1T-SnSe2 [P-3m1, #164]
functional: LDA
mean atomic volume: 25 Å³/atom
measured: volume 25.64 Å³/atom (diffraction)

stannite Cu2HgSnSe4, biaxial ε_∥ = -1.2%, (001) plane
functional: PET-OMAD-S (machine-learned potential)
mean atomic volume: 24 Å³/atom
measured: unstrained Cu2HgSnSe4 (I-42m): volume 24.25 Å³/atom (diffraction)

Sc4Pt3Zn [P4/mmm, #123], biaxial ε_∥ = +0.8%, (001) plane
functional: PBEsol
mean atomic volume: 18 Å³/atom

Ti3Nb2V2N7 [R3m, #160], biaxial ε_∥ = +0.75%, (0001) plane
functional: PBEsol
mean atomic volume: 9 Å³/atom

MnPd2 [C2/m, #12]
functional: SevenNet-0 (machine-learned potential)
mean atomic volume: 15 Å³/atom

Ag8In2Sb [C2/m, #12]
functional: PBEsol
mean atomic volume: 19 Å³/atom

K5PdAgO2 [P4/mmm, #123], -1% [001] uniaxial strain
functional: GAM
mean atomic volume: 31 Å³/atom

CaLaZn [I4mm, #107], +1.6% [100] uniaxial strain
functional: vdW-DF-C09
mean atomic volume: 29 Å³/atom

NaBrF6 [R-3m]
functional: optB88-vdW
mean atomic volume: 15 Å³/atom

CdSe2 [Fm-3m, #225]
functional: SevenNet-l3i5 (machine-learned potential)
mean atomic volume: 24 Å³/atom

Zr4NiPt3Ge4 [Pm, #6], +3% [010] uniaxial strain
functional: PET-OMAD-S (machine-learned potential)
mean atomic volume: 17 Å³/atom

BaIn2O4 [R-3m, #166]
functional: rev-vdW-DF2
mean atomic volume: 17 Å³/atom
measured: BaIn2O4 (P21/c): volume 14.68 Å³/atom (diffraction)

SrB2PbO6 [R-3, #148], biaxial ε_∥ = -1.5%, (0001) plane
functional: r2SCAN
mean atomic volume: 13 Å³/atom

HfGaB4 [Immm, #71]
functional: MACE-MPA-0 (machine-learned potential)
mean atomic volume: 10 Å³/atom

CsUAuSe3 [Cmcm]
functional: PET-OMat-S (machine-learned potential)
mean atomic volume: 31 Å³/atom

Sn6Ge5C [P3m1, #156]
functional: r2SCAN
mean atomic volume: 27 Å³/atom

ordered Ca0.5Sr0.5ZnSn [P-3m1, #164]
functional: r2SCAN
mean atomic volume: 27 Å³/atom

ordered Hf0.5Ti0.5PtS4 [P2/m, #10]
functional: rev-vdW-DF2
mean atomic volume: 20 Å³/atom

Si7Ge2Sn5 [R3m, #160], at 4 GPa
functional: GFN1-xTB (tight binding)
mean atomic volume: 25 Å³/atom

Nb3In [Pm-3n], +2% biaxial strain in the (001) plane
functional: PET-OMAD-S (machine-learned potential)
mean atomic volume: 19 Å³/atom
measured: unstrained Nb3In (Pm-3n): volume 18.64 Å³/atom (diffraction)

V6MnCo [Pm-3, #200]
functional: SevenNet-l3i5 (machine-learned potential)
mean atomic volume: 13 Å³/atom

pyrite-type MgTe2 [Pa-3, #205]
functional: PET-OMat-S (machine-learned potential)
mean atomic volume: 30 Å³/atom
measured: volume 28.89 Å³/atom (diffraction)

VTiSi4 [F222], +3% biaxial strain in the (001) plane
functional: MACE-MPA-0 (machine-learned potential)
mean atomic volume: 14 Å³/atom

ZrMo2SiC4 [P3m1], -0.5% biaxial strain in the (11-20) plane
functional: PET-OMAD-S (machine-learned potential)
mean atomic volume: 13 Å³/atom

CuAg3 [Pm-3m, #221]
functional: PBEsol
mean atomic volume: 15 Å³/atom

LaErCu2Si2 [P-3m1]
functional: r2SCAN
mean atomic volume: 20 Å³/atom

SrLa2Se2F4 [I4/mmm, #139]
functional: r2SCAN
mean atomic volume: 19 Å³/atom

AuPd2CuSn2 [P3m1, #156], +0.5% [1-100] uniaxial strain
functional: r²SCAN+D3(BJ)+SOC
mean atomic volume: 17 Å³/atom

chalcopyrite CdSnAs2 [I-42d, #122], biaxial ε_∥ = +1.5%, (001) plane
functional: HSE06
mean atomic volume: 29 Å³/atom

B5PAs4 [R3m, #160]
functional: r²SCAN-L
mean atomic volume: 13 Å³/atom

Ta5WRu4 [P4/mmm, #123]
functional: PET-OMat-S (machine-learned potential)
mean atomic volume: 16 Å³/atom

ordered Cd0.75Zn0.25Te0.5Se0.5 [P1, #1]
functional: PET-OMAD-S (machine-learned potential)
mean atomic volume: 29 Å³/atom